At the GGA-PBE level, Ni2Ge [#194] shows a density of states within about 0.2 eV of the Fermi level of 0.627 states/eV per atom.
At the GGA-PBE level, LuYO3 [#156] shows a lowest optical phonon at the zone centre (negative if imaginary) of 113.6 cm⁻¹, a mean electronic relative permittivity of 4.472, a long-wavelength refractive index (mean over directions) of 2.115 and a birefringence (extraordinary less ordinary index) of -0.044.
At the r2SCAN meta-GGA level, BAs [#194] shows a density of states within about 0.2 eV of the Fermi level of 0.293 states/eV per atom, a mean Fermi velocity of 11.73 10⁵ m/s and an energy relative to the zinc blende structure of 1155 meV/atom.
At the PET-OMat-S (machine-learned potential) level, smithsonite (ZnCO3) (+3% isotropic strain within the (10-10) plane) shows an energy relative to the unstrained cell of 9.503 meV/atom and a mean in-plane stress, positive in tension of 4.556 GPa.
According to PET-OMat-S (machine-learned potential), cubic PtRb2I6 has a formation energy of -0.92 eV per atom.
At the SevenNet-l3i5 (machine-learned potential) level, Zr2LaNaO6 [#121] shows a formation energy of -3.11 eV per atom.
At the SevenNet-l3i5 (machine-learned potential) level, Zr3N2 [#166] shows a volume of 14.7 Å³ per atom.
At the PET-MAD-S 1.6 (machine-learned potential) level, beta-SnTe shows a shear modulus (Hill average) of 20.33 GPa, a Young's modulus (Hill average) of 51.76 GPa, an elastic constant C11 of 100.7 GPa, an elastic constant C12 of 6.63 GPa, an elastic constant C44 of 10.67 GPa and a Poisson's ratio (Hill average) of 0.273. Experiment gives it a shear modulus of 20.8 GPa (isotropic average of measured elastic constants), a Young's modulus of 51.2 GPa (ultrasonic pulse echo), a C11 of 112.5 GPa (298 K), a C12 of 7.5 GPa (298 K), a C44 of 9.69 GPa (298 K) and a Poisson's ratio of 0.267 (isotropic average of measured elastic constants).
At the GGA-PBEsol level, CoPt [Pm-3m] shows a density of 16.14 g/cm³, a mean distance to the nearest neighbour of 2.570 Å, a lattice constant a of 2.967 Å and a mean distance from the Pt site to its 8 nearest neighbours of 2.570 Å. Measurements on CoPt (P4/mmm) find a density of 15.5 g/cm³ (permanent magnet grade).
According to TPSS, sulvanite-type Cu3TaS4 [P-43m] has a volume of 21.2 Å³ per atom.
According to PET-OMat-S (machine-learned potential), Al6PAs3Sb2 [#156] has a formation energy of -0.34 eV per atom.
According to HSE06@PBE, Pb2SeTe [R-3m] has a theoretical band gap of 0.78 eV. Experiment gives PbSe0.5Te0.5 (alloy, Fm-3m) a band gap of 0.3 eV (300 K, optical gap).
At the mBJ level, HfO2 [#137] shows a theoretical smallest direct gap of 6.296 eV. As measured, HfO2 (monoclinic, P21/c) has a smallest direct gap of 5.61 eV (powder, 300 K, diffuse reflectance).
At the GGA-PBEsol level, MoV3O8 [C2/m] (-0.75% biaxial strain in the (001) plane) shows a density of states within about 0.4 eV of the Fermi level of 0.600 states/eV per atom, a spin polarisation near the Fermi level of 31.10 % and a largest spin moment on one atom of 0.836 μB.
According to GGA-PBE, AgLiSe [#129] (+2% isotropic strain within the (001) plane) has a volume of 18.8 Å³ per atom.
At the PW91 level, SnFe2PbO6 [#146] (remark: doubtful: it includes the strain energy of another functional's geometry) shows a formation energy of -1.35 eV per atom.
At the DFT-LDA level, Sc2Ge2Te5 [#164] (under uniaxial strain of -0.5% in the [1-100] direction) shows a theoretical smallest direct gap of 0.742 eV.
At the GGA-PBE level, Cd2Mg3O5 [I-4m2] shows a volume of 14.2 Å³ per atom.
At the GGA-PBEsol level, MgCaAsBr [#25] (remark: doubtful: differences from other cells or methods may come from unequal k-meshes, smearings or other settings) shows a mean electronic relative permittivity of 5.456 and a long-wavelength refractive index (mean over directions) of 2.336.
According to r2SCAN meta-GGA, In2GaP2As [P3m1] has a bulk modulus of 69 GPa.
According to GGA-PBE, B20 NiSi [#198] (+2% biaxial strain in (001), no Poisson relaxation) has a density of states within about 0.2 eV of the Fermi level of 0.369 states/eV per atom, an energy relative to the unstrained cell of 9.734 meV/atom and a mean in-plane stress, positive in tension of 6.689 GPa.
According to r2SCAN meta-GGA, Ni3PtCo3W [#115] has a volume of 11.9 Å³ per atom.
At the HSE06@PBE level, ZnK4P2 [#166] shows a theoretical band gap of 1.55 eV.
According to r2SCAN meta-GGA, L12 AgPt3 [Pm-3m] (-1.5% uniaxial strain along [001]) has a density of states within about 0.2 eV of the Fermi level of 0.878 states/eV per atom, a mean Fermi velocity of 4.358 10⁵ m/s, an energy relative to the unstrained cell of 1.322 meV/atom and a uniaxial stress, positive in tension of -1.630 GPa.
At the PBE+D3(BJ) level, SnSTe [P21/m] (+3% biaxial strain in the (010) plane, other dimensions held) shows a mean distance to the nearest neighbour of 2.745 Å, a shortest distance from Sn to its first shell of neighbours of 2.632 Å and a longest distance from Sn to its first shell of neighbours of 2.983 Å.
According to LAK, HgPbTe2 [#166] has a density of states within about 0.2 eV of the Fermi level of 0.311 states/eV per atom and a mean Fermi velocity of 6.124 10⁵ m/s.
At the GGA-PBEsol level, Al2Ga [#164] (+2.4% isotropic strain within the (0001) plane) (remark: doubtful: the k-mesh, or the interpolation on it, may be too coarse) shows a lowest optical phonon at the zone centre (negative if imaginary) of 75.67 cm⁻¹.
At the mBJ level, SnZrSr2O6 [#123] shows a theoretical band gap of 4.09 eV.
According to GGA-PBEsol, CoNi3Sn4 [R3] has a volume of 15.6 Å³ per atom.
At the Stillinger-Weber (force field) level, ordered ZnS0.6Se0.4 [#160] shows a volume of 21.1 Å³ per atom.
According to mBJ, HfCdZnGeO6 [#146] (+2.25% biaxial strain in (0001), no Poisson relaxation) has a theoretical band gap of 3.96 eV.
At the PET-OMat-S (machine-learned potential) level, VMg7 [#139] (+2.4% isotropic strain within the (110) plane) (remark: doubtful) shows an energy relative to the unstrained cell of 1.344 meV/atom and a mean in-plane stress, positive in tension of 0.416 GPa.